Simulation summary

DFT-r2SCAN predicts that the (110) surface of fergusonite LaNbO4 (C2/c) (14.6 Å film) has a surface energy γ of 1.06 J m⁻².
DFT-HSE06 gives Cd₅ZnSe₄Te₂ (Cm) a length of lattice vector a of 16.23 Å, a b-axis lattice constant of 4.393 Å and a lattice parameter c of 10.47 Å.
DFT-PBEsol gives the (100) surface of LaPtAuAl2 (P4/nmm) (6.6 Å film) a computed bandgap energy of 0.00 eV.
optB88-vdW gives the neutral Va_Sn defect (site 3 of 3) in Sn₄S₃SeTe₄ (Cm) (simulation box of 48 atoms) a density of electronic states g(E) within roughly 0.4 eV on either side of the Fermi level of 0.375 states/eV per atom.
v2-sregTM gives the neutral Te_S defect (site 6 of 7) in Ti₂Mo₂S₇Te (P3m1) (simulation box of 36 atoms) (remark: doubtful) a net magnetic moment of the simulation cell (spin only) of 2.189 μ_B.
HISS gives intermetallic EuCdSn (101̄0) (P6₃mc) (thickness t = 16.9 Å) (remark: doubtful) a density of electronic states g(E) within roughly 0.2 eV on either side of the Fermi level of 0.235 states/eV per atom.
OFR2 gives CuAs₂Se (P3m1) a computed bandgap energy of 0.00 eV.
vdW-DF2 predicts that H₄NI (P4/nmm) has a stiffness matrix element C44 of 4.95 GPa and a Poisson's ratio (Voigt–Reuss–Hill average) of 0.280.
HSE12s predicts that Sc₃As₂S (C2/m) has a density of electronic states g(E) within roughly 0.4 eV on either side of the Fermi level of 0.252 states/eV per atom.
MACE-MPA-0 (machine-learned potential) gives Nb substituting for W in CrWN2 (Cm) (1 in 8) a ΔE_sub of -1.41 eV.
PBEsol+SOC gives zincblende aluminium arsenide (110) (F4̄3m) (thickness t = 6.0 Å) a computed minimum vertical band gap of 0.545 eV. In the lab, bulk AlAs (zincblende, F-43m) shows a smallest direct gap of 2.95 eV (300 K).
DFT-r2SCAN predicts that the neutral Va_Cu defect in intermetallic CaCu₄In (F4̄3m) (simulation box of 24 atoms) has a mean outward NN displacement Δr around the defect of 0.028 Å and a maximum host-atom displacement of 0.081 Å.
DFT-r2SCAN gives the Co_Ni defect in Ti₃Ni₂Si₄ (titanium nickel silicide) (C2/m) (1 of 8 replaced) a length of lattice vector a of 9.392 Å, a b-axis lattice constant of 3.810 Å, a lattice parameter c of 7.289 Å, a ⟨dNN⟩ (dopant site, 4-fold coordination) of 2.225 Å and a relative variation of the volume per atom of 0.164 %.
DFT-PBEsol predicts that PbCdSn₂Se₂S₂ (C2/m) has an atomic volume of 24.7 Å³/atom.
MACE-MPA-0 (machine-learned potential) gives zircon-type scandium orthovanadate an atomic volume of 12.3 Å³/atom. Experiment gives it a volume of 11.72 Å³/atom (diffraction).
DFT-HSE06 gives intermetallic TiTa (110) (P4/mmm) (thickness t = 8.2 Å) a work function Φ of 3.46 eV.